{"compound": "LuNbO4 (lutetium niobium oxide)", "space_group": "F-43m", "method": "BEEF-vdW", "νH": 0.427, "isotropic aggregate VP [km/s]": 5.263, "transverse elastic wave velocity in the polycrystal [km/s]": 1.881, "ΘD (elastic) [K]": 201.1}
{"compound": "Sc3ZnIn3Si2 (scandium zinc indium silicide)", "space_group": "P-62m", "method": "GGA-PBEsol", "remark": "without LO-TO splitting", "highest optical phonon frequency at Γ [cm⁻¹]": 291}
{"compound": "intermetallic Ni5AuSn6", "space_group": "R-3", "system": "-0.75% biaxial strain in the (0001) plane", "method": "GGA-PBEsol", "remark": "without LO-TO splitting", "highest optical phonon frequency at Γ [cm⁻¹]": 255}
{"compound": "MgTl2Se4 (magnesium thallium selenide)", "space_group": "R-3m", "method": "rVV10", "bulk modulus B [GPa]": 32}
{"compound": "BaSO3", "space_group": "P2_1/m", "method": "PET-OMAD-S (machine-learned potential)", "average volume per atom [A^3/atom]": 16}
{"compound": "LaLuTa2O8 (lanthanum lutetium tantalum oxide)", "space_group": "C2", "method": "HSE", "lowest optical-branch frequency at the BZ center (negative for an imaginary mode) [cm⁻¹]": 96.18}
{"compound": "intermetallic ZrNi5", "space_group": "Cmmm", "method": "r2SCAN+SOC", "D(E) averaged from about 0.2 eV below to about 0.2 eV above EF [states/eV per atom]": 0.987}
{"compound": "NbTe2 (niobium telluride)", "space_group": "P6_3/mmc", "method": "r2SCAN+D3(BJ)", "average volume per atom [A^3/atom]": 27, "measured": "NbTe2 (C2/m): volume = 26.20 Å³/atom (diffraction)"}
{"compound": "Zr2SnS6 (zirconium tin sulfide)", "space_group": "C2/m", "method": "rVV10", "computed minimum direct band gap [eV]": 0.834}
{"compound": "perovskite BiInO3", "space_group": "Pna2_1", "method": "r2SCAN+D4", "remark": "without LO-TO splitting", "highest optical phonon frequency at Γ [cm⁻¹]": 601}
{"compound": "B2 PdIn", "system": "-1.6% uniaxial strain along [110]", "method": "SevenNet-l3i5 (machine-learned potential)", "average volume per atom [A^3/atom]": 18}
{"compound": "ordered MgS0.5Te0.5", "space_group": "R3m", "system": "+4.5% biaxial strain in the (0001) plane", "method": "r²SCAN", "out-of-plane strain ε⊥ for the (0001) orientation [%]": -3.087}